Simulation summary

[PBE] α-aluminium oxide (R-3c), (0001) slab, film 4.3 angstroms in thickness: ionization energy = 5.53 eV
[PBEsol] FeNiAs4 (R-3m), (11-20) surface, 8.2 Å film (remark: doubtful): surface energy = 0.78 J/m2
[LDA] 2H graphite (carbon), sheet, 2 layers thick (remark: doubtful): work function = 4.51 eV; vs lab value: C (graphene, P63/mmc): work function = 4.5 eV (monolayer, UPS)
[TPSS] wurtzite aluminium nitride (P63mc), As_{N} center, 1 in every 18 substituted (remark: doubtful: it includes the strain energy of another functional's geometry): substitution energy = 5.27 eV